First-principles data

formula & symmetry & system & measured & functional & remark & result \\
\hline
PdIr$_{2}$Zr & P4/mmm, tetragonal & neutral Pd vacancy, vs. pure elements, 32 atoms/cell & - & MACE-MPA-0 (machine-learned potential) & - & defect formation enthalpy ΔH$_{f}$ 2.50 eV \\
Sn$_{3}$ZrSe$_{6}$Te$_{2}$ & P1, triclinic & - & - & rev-vdW-DF2 & doubtful: the cells may differ in a second way, such as a distortion that only some of them made, so their differences needn't come from the stated change & ρ 6.007 g/cm3; average bond length from Zr to its 6 closest atoms 2.798 Å \\
Ga$_{2}$S$_{2}$Se & C2/m, monoclinic & - & - & rev-vdW-DF2 & - & lattice constant a 6.247 Å; unit-cell parameter b 3.609 Å; c 9.054 Å; ρ 4.724 g/cm3; mean distance to the closest neighbouring atom 2.449 Å; average bond length from Se to its 6 closest atoms 2.767 Å \\
ordered Sn$_{0.0625}$Ge$_{0.125}$Si$_{0.8125}$ & Cm, monoclinic & - & - & r2SCAN meta-GGA & - & lattice constant a 12.89 Å; unit-cell parameter b 7.798 Å; c 9.332 Å \\
Fr$_{5}$HF$_{4}$ & I4/m, tetragonal & (0 0 1) facet, film thickness 9.2 Å & - & r2SCAN meta-GGA & - & conduction band minimum below the vacuum level 0.40 eV \\
ordered Mg$_{0.5}$Zn$_{0.5}$Pd & P4/mmm, tetragonal & - & - & DFT (PBEsol) & - & mean atomic volume 14.6 Å^3/atom \\
GeBi2Te4 & I-4m2 & - & GeBi2Te4 (R-3m): volume = 29.61 Å³/atom (diffraction) & DFT-LDA & - & mean atomic volume 31.9 Å^3/atom \\
CuRh$_{2}$Mo & I4/mmm, tetragonal & - & - & DFT (PBEsol) & - & K$_{0}$ 270 GPa \\
Ta2NbN3 & P-6 & Bi substituting for Ta (3-fold site), 1 in 12 & - & DFT (PBEsol) & - & N(E) within ~0.4 eV of E$_{F}$ 0.146 states/eV per atom \\
Y$_{3}$LaO$_{6}$ & R3, rhombohedral & neutral Y vacancy (site 3 of 3), supercell size: 70 atoms & - & DFT-LDA & - & net spin magnetisation per cell 3 μB; highest spin magnetic moment among all atomic sites 0.610 μB \\
Ga$_{2}$InN$_{2}$As & P3m1, trigonal & neutral Ga vacancy (next to 1 N), vs. pure elements, 24 atoms/cell & - & rMS-RPBEl & - & defect formation enthalpy ΔH$_{f}$ 1.43 eV \\
LiAg3Ru2O6 & C2/m & - & volume = 12.36 Å³/atom (298 K, diffraction) & PET-OMat-S (machine-learned potential) & - & mean atomic volume 12.6 Å^3/atom \\
GaAgPd$_{2}$ & P4/mmm, tetragonal & (1 1 0) facet, film thickness 4.1 Å & - & HSE06 hybrid DFT & doubtful: it includes the strain energy of another functional's geometry & specific surface energy 1.10 J/m2 \\
CoZr$_{2}$Ge & P2$_{1}$/m, monoclinic & (0 1 0) facet, film thickness 11.2 Å & - & r2SCAN meta-GGA & - & specific surface energy 1.88 J/m2 \\
Pd$_{4}$LaCa$_{3}$ & P4/mmm, tetragonal & Ba at the La position, site fraction 1/4 & - & HSE03 & doubtful & N(E) within ~0.4 eV of E$_{F}$ 0.307 states/eV per atom \\
ordered ScTiSi$_{0.5}$Ge$_{0.5}$ & Imma, orthorhombic & - & - & r2SCAN meta-GGA & - & N(E) within ~0.4 eV of E$_{F}$ 0.791 states/eV per atom; E$_{mix}$ (ref. ScTiSi and ScTiGe, both P4/nmm) 0.201 meV/atom \\
Fe$_{3}$MgC & Pm-3m, cubic & neutral Mg vacancy, supercell size: 35 atoms & - & r2SCAN meta-GGA & - & N(E) within ~0.4 eV of E$_{F}$ 0.753 states/eV per atom; spin polarization P close to the Fermi level -55.41 %; net spin magnetisation per cell 50.7 μB; highest spin magnetic moment among all atomic sites 2.662 μB \\
Ni$_{3}$Pd$_{3}$Co & R3m, rhombohedral & (11-20) facet, film thickness 5.2 Å & - & r2SCAN meta-GGA & - & net spin moment 0.80 Bohr magnetons per atom \\
Fe3CoPt4 & P4/mmm & (110) surface, 9.5 Å film & - & HSE06 hybrid DFT & doubtful: it includes the strain energy of another functional's geometry & specific surface energy 1.95 J/m2 \\
Y$_{2}$GeAs & Cmcm, orthorhombic & - & - & PET-OMAD-S (machine-learned potential) & without LO-TO splitting & maximum zone-center phonon frequency (no LO-TO splitting) 233 cm⁻¹ \\
Mo$_{2}$W$_{3}$Nb & Imma, orthorhombic & - & - & DFT (PBEsol) & - & K$_{0}$ 284 GPa \\
Al$_{5}$CuMn$_{4}$ & P4/mmm, tetragonal & neutral Cu vacancy, supercell size: 40 atoms & - & r2SCAN meta-GGA & - & average outward displacement of the defect's nearest neighbors -0.052 Å; greatest distance moved by any host atom 0.090 Å \\
In2Al3P5 & C2 & (100) surface, 13.3 Å film & - & HSE06 hybrid DFT & - & conduction band minimum below the vacuum level 3.34 eV \\
Cu$_{2}$Ni$_{2}$Co & P-3m1, trigonal & - & - & HSE06 hybrid DFT & doubtful: the cells may be in different spin or electronic states, so their differences needn't come from the stated change & net spin moment 0.69 Bohr magnetons per atom \\